Calculated properties

Formula  Symmetry  Method  Remark  Formation energy from the elements [eV atom⁻¹]  lab value
Cr<sub>2</sub>PI  Pmn2<sub>1</sub>  DFT-PBE  -  0.00  -
HfTi  P4/mmm  DFT-PBE  doubtful: it includes the strain energy of another functional's geometry  0.11  -
In<sub>5</sub>NSb<sub>4</sub>  R3m  DFT-PBE  -  0.13  -
PtFeSr  Imma  DFT-PBE  doubtful: it includes the strain energy of another functional's geometry  -0.24  -
MgSnO<sub>2</sub>  P4mm  optB88-vdW  -  -1.95  -
GaInSe<sub>2</sub>  P4/ncc  r2SCAN+rVV10  doubtful: it includes the strain energy of another functional's geometry  -0.62  -
CsCl-type PdLi  -  WC  doubtful: it includes the strain energy of another functional's geometry  -0.35  -
NbP  Fm-3m  DFT-PBEsol  -  -0.69  -
Zn<sub>4</sub>KAs<sub>3</sub>  P4/mmm  SCAN  doubtful: it includes the strain energy of another functional's geometry  -0.33  -
Al<sub>2</sub>CoRu  P4/mmm  LAK  -  -0.58  -
AlAsO<sub>4</sub>  P3<sub>1</sub>21  SevenNet-0 (machine-learned potential)  -  -2.01  formation enthalpy -1431.1 kJ/mol (298.15 K)
ZrNbSrBaO<sub>6</sub>  Pmmm  DFT-PBEsol  -  -3.17  -
B<sub>2</sub>NP  P-6m2  PET-OMat-S (machine-learned potential)  doubtful: it includes the strain energy of another functional's geometry  0.13  -
SiS<sub>2</sub>  P6<sub>3</sub>/mmc  PBE+D3(BJ)  -  -0.25  SiS2 (Ibam): formation enthalpy -250 kJ/mol (298 K, thermochemical tables)
NbHf<sub>2</sub>TaSi<sub>4</sub>  Pmmm  MACE-MPA-0 (machine-learned potential)  -  -0.35  -
CuAuO<sub>2</sub>  R-3m  DFT (r2SCAN)  -  0.01  -
Ge<sub>2</sub>SSe<sub>3</sub>  P3m1  PBE+D3(BJ)  -  -0.19  -
Ti<sub>4</sub>S<sub>2</sub>Se<sub>3</sub>Te<sub>3</sub>  P3m1  r2SCAN+rVV10  -  -1.07  -
Ga<sub>4</sub>In<sub>4</sub>SSe<sub>7</sub>  P3m1  r2SCAN+D3(BJ)  -  -0.66  -
GaInSb<sub>2</sub>  Cm  DFT (LDA)  doubtful: it includes the strain energy of another functional's geometry  -0.08  -
SbGaPAs  P3m1  DFT-PBEsol  -  0.03  -
ZnCuO<sub>2</sub>  P3m1  DFT-PBEsol  -  -0.92  -
Bi<sub>4</sub>P  I4/mmm  MACE-MPA-0 (machine-learned potential)  -  0.22  -
Co2Ni  P-3m1  DFT (LDA)  -  0.00  -